First-principles data

ordered Hg$_{0.25}$Zn$_{0.75}$Se (#215), temperature: 300, grain: 50; Boltzmann equation in r2SCAN+rVV10; r2SCAN BTE lattice thermal conductivity at 300 K, averaged over x, y and z 2.88 W/m-K; lowest principal lattice thermal conductivity at 300 K from the phonon Boltzmann equation with r2SCAN force constants 2.88 W/m-K; ratio of κ$_L$ in the most conductive direction to that in the least conductive at 300 K (Boltzmann transport, r²SCAN) 1.00; mean fractional phonon linewidth at T = 300 K from r²SCAN Boltzmann transport calculations 2.35 %; proportion of κ$_L$ due to wave-like phonon tunnelling at 300 K (Boltzmann equation, r2SCAN) 5.09 %; r²SCAN+rVV10 κ$_l$,avg at T = 300 K and grain size d = 50 nm 1.9 W/m-K
MoReS$_3$Cl (#2), temperature: 300; Boltzmann equation in r2SCAN+rVV10; r2SCAN BTE lattice thermal conductivity at 300 K, averaged over x, y and z 25.40 W/m-K; mean fractional phonon linewidth at T = 300 K from r²SCAN Boltzmann transport calculations 0.38 %; proportion of κ$_L$ due to wave-like phonon tunnelling at 300 K (Boltzmann equation, r2SCAN) 0.53 %
chalcopyrite MgSiN$_2$, temperature: 300, grain: 20; Boltzmann equation in r2SCAN; r2SCAN BTE lattice thermal conductivity at 300 K, averaged over x, y and z 63.46 W/m-K; lowest principal lattice thermal conductivity at 300 K from the phonon Boltzmann equation with r2SCAN force constants 58.51 W/m-K; ratio of κ$_L$ in the most conductive direction to that in the least conductive at 300 K (Boltzmann transport, r²SCAN) 1.13; mean fractional phonon linewidth at T = 300 K from r²SCAN Boltzmann transport calculations 0.36 %; proportion of κ$_L$ due to wave-like phonon tunnelling at 300 K (Boltzmann equation, r2SCAN) 0.54 %; r²SCAN κ$_l$,avg at T = 300 K and grain size d = 20 nm 13.8 W/m-K; vs expt.: MgSiN2 (Pna21): thermal conductivity 23 W/(m K) (polycrystal, 300 K)
KLuMg$_6$Se$_4$S$_4$ (#164), temperature: 300; Boltzmann equation in r2SCAN; r2SCAN BTE lattice thermal conductivity at 300 K, averaged over x, y and z 7.63 W/m-K; κ$_{lat}$ along the lowest-conductivity axis (T = 300 K, r²SCAN) 1.78 W/m-K; lattice thermal conductivity anisotropy κ$_{max}$/κ$_{min}$ at 300 K (r2SCAN) 5.9; average frequency-normalised phonon broadening at 300 K at the r2SCAN level 0.9 %; proportion of κ$_L$ due to wave-like phonon tunnelling at 300 K (Boltzmann equation, r2SCAN) 2.00 %
K$_2$InGaSn$_4$ (#9), temperature: 300; Boltzmann equation in r2SCAN; r2SCAN BTE lattice thermal conductivity at 300 K, averaged over x, y and z 1.21 W/m-K; lowest principal lattice thermal conductivity at 300 K from the phonon Boltzmann equation with r2SCAN force constants 1.11 W/m-K; ratio of κ$_L$ in the most conductive direction to that in the least conductive at 300 K (Boltzmann transport, r²SCAN) 1.20; mean fractional phonon linewidth at T = 300 K from r²SCAN Boltzmann transport calculations 2.80 %; proportion of κ$_L$ due to wave-like phonon tunnelling at 300 K (Boltzmann equation, r2SCAN) 12.83 %
Y$_2$Bi$_4$O$_8$Te (#123), temperature: 300; Boltzmann equation in r2SCAN; r2SCAN BTE lattice thermal conductivity at 300 K, averaged over x, y and z 3.01 W/m-K; lowest principal lattice thermal conductivity at 300 K from the phonon Boltzmann equation with r2SCAN force constants 0.76 W/m-K; ratio of κ$_L$ in the most conductive direction to that in the least conductive at 300 K (Boltzmann transport, r²SCAN) 5.46; mean fractional phonon linewidth at T = 300 K from r²SCAN Boltzmann transport calculations 4.38 %; proportion of κ$_L$ due to wave-like phonon tunnelling at 300 K (Boltzmann equation, r2SCAN) 11.80 %
ordered Hg$_{0.5}$Zn$_{0.5}$I$_2$ (#110), temperature: 300; Boltzmann equation in r2SCAN; r2SCAN BTE lattice thermal conductivity at 300 K, averaged over x, y and z 0.15 W/m-K; lowest principal lattice thermal conductivity at 300 K from the phonon Boltzmann equation with r2SCAN force constants 0.13 W/m-K; ratio of κ$_L$ in the most conductive direction to that in the least conductive at 300 K (Boltzmann transport, r²SCAN) 1.34; average frequency-normalised phonon broadening at 300 K at the r2SCAN level 6.8 %; relative coherence contribution to the lattice thermal conductivity at 300 K (r2SCAN) 53 %
TiO$_2$ (#12), temperature: 300; Boltzmann equation in r2SCAN; r2SCAN BTE lattice thermal conductivity at 300 K, averaged over x, y and z 7.00 W/m-K; κ$_{lat}$ along the lowest-conductivity axis (T = 300 K, r²SCAN) 2.12 W/m-K; lattice thermal conductivity anisotropy κ$_{max}$/κ$_{min}$ at 300 K (r2SCAN) 4.8; average frequency-normalised phonon broadening at 300 K at the r2SCAN level 2.5 %; proportion of κ$_L$ due to wave-like phonon tunnelling at 300 K (Boltzmann equation, r2SCAN) 9.88 %; vs expt.: TiO2 (phase not stated): thermal conductivity 0.09 W/(cm K) (273 K)
VMoTe$_2$Cl$_2$ (#156), temperature: 300, grain: 50; Boltzmann equation in r2SCAN+rVV10 (remark: without scattering by spins); r2SCAN BTE lattice thermal conductivity at 300 K, averaged over x, y and z 15.50 W/m-K; lowest principal lattice thermal conductivity at 300 K from the phonon Boltzmann equation with r2SCAN force constants 0.66 W/m-K; ratio of κ$_L$ in the most conductive direction to that in the least conductive at 300 K (Boltzmann transport, r²SCAN) 34.82; r²SCAN+rVV10 κ$_l$,avg at T = 300 K and grain size d = 50 nm 6.8 W/m-K
Li$_2$Ti$_2$CoIrSi$_2$ (#122), temperature: 300; Boltzmann equation in r2SCAN; r2SCAN BTE lattice thermal conductivity at 300 K, averaged over x, y and z 11.69 W/m-K; lowest principal lattice thermal conductivity at 300 K from the phonon Boltzmann equation with r2SCAN force constants 11.59 W/m-K; ratio of κ$_L$ in the most conductive direction to that in the least conductive at 300 K (Boltzmann transport, r²SCAN) 1.01; mean fractional phonon linewidth at T = 300 K from r²SCAN Boltzmann transport calculations 0.50 %
BeTa$_2$SiO$_8$ (#119), temperature: 300; Boltzmann equation in r2SCAN; r2SCAN BTE lattice thermal conductivity at 300 K, averaged over x, y and z 14.18 W/m-K; lowest principal lattice thermal conductivity at 300 K from the phonon Boltzmann equation with r2SCAN force constants 12.47 W/m-K; ratio of κ$_L$ in the most conductive direction to that in the least conductive at 300 K (Boltzmann transport, r²SCAN) 1.21; mean fractional phonon linewidth at T = 300 K from r²SCAN Boltzmann transport calculations 1.40 %; proportion of κ$_L$ due to wave-like phonon tunnelling at 300 K (Boltzmann equation, r2SCAN) 3.00 %
Sr3SnI2 (C2/m), temperature: 300; Boltzmann equation in r2SCAN+rVV10; r2SCAN BTE lattice thermal conductivity at 300 K, averaged over x, y and z 0.55 W/m-K; lowest principal lattice thermal conductivity at 300 K from the phonon Boltzmann equation with r2SCAN force constants 0.51 W/m-K; ratio of κ$_L$ in the most conductive direction to that in the least conductive at 300 K (Boltzmann transport, r²SCAN) 1.22; mean fractional phonon linewidth at T = 300 K from r²SCAN Boltzmann transport calculations 4.16 %; proportion of κ$_L$ due to wave-like phonon tunnelling at 300 K (Boltzmann equation, r2SCAN) 20.77 %
Lu$_3$Au$_3$Sb$_4$ (#220), temperature: 300; Boltzmann equation in r2SCAN+rVV10; r2SCAN BTE lattice thermal conductivity at 300 K, averaged over x, y and z 1.19 W/m-K; lowest principal lattice thermal conductivity at 300 K from the phonon Boltzmann equation with r2SCAN force constants 1.19 W/m-K; ratio of κ$_L$ in the most conductive direction to that in the least conductive at 300 K (Boltzmann transport, r²SCAN) 1.00; mean fractional phonon linewidth at T = 300 K from r²SCAN Boltzmann transport calculations 1.70 %; proportion of κ$_L$ due to wave-like phonon tunnelling at 300 K (Boltzmann equation, r2SCAN) 11.00 %
spinel MgRh$_2$O$_4$, temperature: 300; Boltzmann equation in r2SCAN; r2SCAN BTE lattice thermal conductivity at 300 K, averaged over x, y and z 55.40 W/m-K; lowest principal lattice thermal conductivity at 300 K from the phonon Boltzmann equation with r2SCAN force constants 55.40 W/m-K; ratio of κ$_L$ in the most conductive direction to that in the least conductive at 300 K (Boltzmann transport, r²SCAN) 1.00; mean fractional phonon linewidth at T = 300 K from r²SCAN Boltzmann transport calculations 0.46 %; proportion of κ$_L$ due to wave-like phonon tunnelling at 300 K (Boltzmann equation, r2SCAN) 0.69 %
TlIn$_3$S$_3$ (#58), temperature: 300; Boltzmann equation in r2SCAN+rVV10; r2SCAN BTE lattice thermal conductivity at 300 K, averaged over x, y and z 1.14 W/m-K; mean fractional phonon linewidth at T = 300 K from r²SCAN Boltzmann transport calculations 2.51 %; proportion of κ$_L$ due to wave-like phonon tunnelling at 300 K (Boltzmann equation, r2SCAN) 10.62 %
Gd3RuO7 (Cmc21); Boltzmann equation in r2SCAN (remark: without scattering by spins); r2SCAN BTE lattice thermal conductivity at 300 K, averaged over x, y and z 2.05 W/m-K
wurtzite GaN (P63mc), temperature: 300, grain: 20; Boltzmann equation in r2SCAN; r2SCAN BTE lattice thermal conductivity at 300 K, averaged over x, y and z 230.62 W/m-K; lowest principal lattice thermal conductivity at 300 K from the phonon Boltzmann equation with r2SCAN force constants 229.76 W/m-K; ratio of κ$_L$ in the most conductive direction to that in the least conductive at 300 K (Boltzmann transport, r²SCAN) 1.01; mean fractional phonon linewidth at T = 300 K from r²SCAN Boltzmann transport calculations 0.17 %; proportion of κ$_L$ due to wave-like phonon tunnelling at 300 K (Boltzmann equation, r2SCAN) 0.02 %; r²SCAN κ$_l$,avg at T = 300 K and grain size d = 20 nm 21.1 W/m-K; vs expt.: thermal conductivity 2.3 W/(cm K), or 230 W/(m K) (wurtzite)
MgO, temperature: 300, grain: 2; Boltzmann equation in r2SCAN; r2SCAN BTE lattice thermal conductivity at 300 K, averaged over x, y and z 58.12 W/m-K; lowest principal lattice thermal conductivity at 300 K from the phonon Boltzmann equation with r2SCAN force constants 58.12 W/m-K; ratio of κ$_L$ in the most conductive direction to that in the least conductive at 300 K (Boltzmann transport, r²SCAN) 1.00; mean fractional phonon linewidth at T = 300 K from r²SCAN Boltzmann transport calculations 0.72 %; proportion of κ$_L$ due to wave-like phonon tunnelling at 300 K (Boltzmann equation, r2SCAN) 0.40 %; κ$_l$,avg at T = 300 K and grain size d = 2 nm from r²SCAN Boltzmann transport calculations 4.98 W/m-K; vs expt.: thermal conductivity 40 W/(m K) (ceramic, 293 K, dense)
HfSnO$_4$ (#65), temperature: 300, grain: 1000; Boltzmann equation in r2SCAN; r2SCAN BTE lattice thermal conductivity at 300 K, averaged over x, y and z 32.82 W/m-K; lowest principal lattice thermal conductivity at 300 K from the phonon Boltzmann equation with r2SCAN force constants 25.24 W/m-K; ratio of κ$_L$ in the most conductive direction to that in the least conductive at 300 K (Boltzmann transport, r²SCAN) 1.84; mean fractional phonon linewidth at T = 300 K from r²SCAN Boltzmann transport calculations 1.04 %; proportion of κ$_L$ due to wave-like phonon tunnelling at 300 K (Boltzmann equation, r2SCAN) 0.95 %; κ$_l$,avg at T = 300 K and grain size d = 1000 nm from r²SCAN Boltzmann transport calculations 27.58 W/m-K
ZrSn2Se4 (Pbam), temperature: 300; Boltzmann equation in r2SCAN+rVV10; r2SCAN BTE lattice thermal conductivity at 300 K, averaged over x, y and z 1.16 W/m-K; mean fractional phonon linewidth at T = 300 K from r²SCAN Boltzmann transport calculations 2.94 %; proportion of κ$_L$ due to wave-like phonon tunnelling at 300 K (Boltzmann equation, r2SCAN) 9.02 %
Cs2CdSnSe4 (C2/c), temperature: 300; Boltzmann equation in r2SCAN+rVV10; r2SCAN BTE lattice thermal conductivity at 300 K, averaged over x, y and z 0.30 W/m-K; lowest principal lattice thermal conductivity at 300 K from the phonon Boltzmann equation with r2SCAN force constants 0.23 W/m-K; ratio of κ$_L$ in the most conductive direction to that in the least conductive at 300 K (Boltzmann transport, r²SCAN) 1.48; mean phonon Γ/ω (r2SCAN+vdW, 300 K) 6.8 %; proportion of κ$_{lat}$ due to interband phonon tunnelling at 300 K (r2SCAN with vdW interactions) 45 %
Th3Sb4 (I-43d), temperature: 300; Boltzmann equation in r2SCAN; r2SCAN BTE lattice thermal conductivity at 300 K, averaged over x, y and z 2.78 W/m-K; lowest principal lattice thermal conductivity at 300 K from the phonon Boltzmann equation with r2SCAN force constants 2.78 W/m-K; ratio of κ$_L$ in the most conductive direction to that in the least conductive at 300 K (Boltzmann transport, r²SCAN) 1.00; mean fractional phonon linewidth at T = 300 K from r²SCAN Boltzmann transport calculations 0.68 %; proportion of κ$_L$ due to wave-like phonon tunnelling at 300 K (Boltzmann equation, r2SCAN) 6.91 %; vs expt.: thermal conductivity 7.48 W/(m K)
Ag$_2$InIrO$_4$ (#162), temperature: 300, grain: 50; Boltzmann equation in r2SCAN; r2SCAN BTE lattice thermal conductivity at 300 K, averaged over x, y and z 17.90 W/m-K; lowest principal lattice thermal conductivity at 300 K from the phonon Boltzmann equation with r2SCAN force constants 14.83 W/m-K; ratio of κ$_L$ in the most conductive direction to that in the least conductive at 300 K (Boltzmann transport, r²SCAN) 1.31; mean fractional phonon linewidth at T = 300 K from r²SCAN Boltzmann transport calculations 2.27 %; proportion of κ$_L$ due to wave-like phonon tunnelling at 300 K (Boltzmann equation, r2SCAN) 1.81 %; r²SCAN κ$_l$,avg at T = 300 K and grain size d = 50 nm 7.3 W/m-K
α-SnSe (#62), temperature: 300; Boltzmann equation in r2SCAN+rVV10; r2SCAN BTE lattice thermal conductivity at 300 K, averaged over x, y and z 1.83 W/m-K; lowest principal lattice thermal conductivity at 300 K from the phonon Boltzmann equation with r2SCAN force constants 1.05 W/m-K; ratio of κ$_L$ in the most conductive direction to that in the least conductive at 300 K (Boltzmann transport, r²SCAN) 2.56; mean fractional phonon linewidth at T = 300 K from r²SCAN Boltzmann transport calculations 1.80 %; proportion of κ$_L$ due to wave-like phonon tunnelling at 300 K (Boltzmann equation, r2SCAN) 5.00 %; vs expt.: thermal conductivity 0.74 W/(m K) (polycrystal, 95% dense, 300 K, less the electrons' part, laser flash)
NaPbLaTe$_3$ (#44), temperature: 300; Boltzmann equation in r2SCAN+rVV10; r2SCAN BTE lattice thermal conductivity at 300 K, averaged over x, y and z 1.47 W/m-K; lowest principal lattice thermal conductivity at 300 K from the phonon Boltzmann equation with r2SCAN force constants 0.88 W/m-K; ratio of κ$_L$ in the most conductive direction to that in the least conductive at 300 K (Boltzmann transport, r²SCAN) 2.65; mean fractional phonon linewidth at T = 300 K from r²SCAN Boltzmann transport calculations 4.06 %; proportion of κ$_L$ due to wave-like phonon tunnelling at 300 K (Boltzmann equation, r2SCAN) 7.96 %
ZnBeTe$_2$ (#115), temperature: 300; Boltzmann equation in r2SCAN; r2SCAN BTE lattice thermal conductivity at 300 K, averaged over x, y and z 20.10 W/m-K; lowest principal lattice thermal conductivity at 300 K from the phonon Boltzmann equation with r2SCAN force constants 17.70 W/m-K; ratio of κ$_L$ in the most conductive direction to that in the least conductive at 300 K (Boltzmann transport, r²SCAN) 1.20; mean fractional phonon linewidth at T = 300 K from r²SCAN Boltzmann transport calculations 0.52 %; proportion of κ$_L$ due to wave-like phonon tunnelling at 300 K (Boltzmann equation, r2SCAN) 0.20 %
pyrochlore La2Hf2O7 (Fd-3m), temperature: 300; Boltzmann equation in r2SCAN; r2SCAN BTE lattice thermal conductivity at 300 K, averaged over x, y and z 3.01 W/m-K; κ$_{lat}$ along the lowest-conductivity axis (T = 300 K, r²SCAN) 3.00 W/m-K; ratio of κ$_L$ in the most conductive direction to that in the least conductive at 300 K (Boltzmann transport, r²SCAN) 1.00; mean fractional phonon linewidth at T = 300 K from r²SCAN Boltzmann transport calculations 4.10 %; proportion of κ$_L$ due to wave-like phonon tunnelling at 300 K (Boltzmann equation, r2SCAN) 19.00 %
rhombohedral BiI3 (R-3), temperature: 300; Boltzmann equation in r2SCAN+rVV10; r2SCAN BTE lattice thermal conductivity at 300 K, averaged over x, y and z 0.51 W/m-K; lowest principal lattice thermal conductivity at 300 K from the phonon Boltzmann equation with r2SCAN force constants 0.33 W/m-K; ratio of the largest to the smallest principal lattice thermal conductivity at 300 K in r2SCAN with van der Waals interactions 1.9; mean phonon Γ/ω (r2SCAN+vdW, 300 K) 3.7 %; proportion of κ$_L$ due to wave-like phonon tunnelling at 300 K (Boltzmann equation, r2SCAN) 14.00 %
Pt$_3$HfO$_8$ (#10), temperature: 300; Boltzmann equation in r2SCAN; r2SCAN BTE lattice thermal conductivity at 300 K, averaged over x, y and z 45.41 W/m-K; κ$_{lat}$ along the lowest-conductivity axis (T = 300 K, r²SCAN) 12.62 W/m-K; lattice thermal conductivity anisotropy κ$_{max}$/κ$_{min}$ at 300 K (r2SCAN) 7; average frequency-normalised phonon broadening at 300 K at the r2SCAN level 0.5 %; proportion of κ$_L$ due to wave-like phonon tunnelling at 300 K (Boltzmann equation, r2SCAN) 0.37 %
K2Na2InAl3Bi4Sb12 (Pm), temperature: 300; Boltzmann equation in r2SCAN+rVV10; r2SCAN BTE lattice thermal conductivity at 300 K, averaged over x, y and z 0.86 W/m-K; lowest principal lattice thermal conductivity at 300 K from the phonon Boltzmann equation with r2SCAN force constants 0.43 W/m-K; ratio of κ$_L$ in the most conductive direction to that in the least conductive at 300 K (Boltzmann transport, r²SCAN) 3.95; mean fractional phonon linewidth at T = 300 K from r²SCAN Boltzmann transport calculations 2.94 %; proportion of κ$_L$ due to wave-like phonon tunnelling at 300 K (Boltzmann equation, r2SCAN) 10.72 %
MnGe3O8 (Immm), temperature: 300; Boltzmann equation in r2SCAN (remark: without scattering by spins); r2SCAN BTE lattice thermal conductivity at 300 K, averaged over x, y and z 39.06 W/m-K; κ$_{lat}$ along the lowest-conductivity axis (T = 300 K, r²SCAN) 31.8 W/m-K; ratio of κ$_L$ in the most conductive direction to that in the least conductive at 300 K (Boltzmann transport, r²SCAN) 1.58
Mg$_2$SiO$_4$ (#227), temperature: 300; Boltzmann equation in r2SCAN; r2SCAN BTE lattice thermal conductivity at 300 K, averaged over x, y and z 33.18 W/m-K; lowest principal lattice thermal conductivity at 300 K from the phonon Boltzmann equation with r2SCAN force constants 33.18 W/m-K; ratio of κ$_L$ in the most conductive direction to that in the least conductive at 300 K (Boltzmann transport, r²SCAN) 1.00; mean fractional phonon linewidth at T = 300 K from r²SCAN Boltzmann transport calculations 0.80 %; proportion of κ$_L$ due to wave-like phonon tunnelling at 300 K (Boltzmann equation, r2SCAN) 2.00 %; vs expt.: Mg2SiO4 (forsterite, Pnma): thermal conductivity 5.03 W/(m K) (293 K)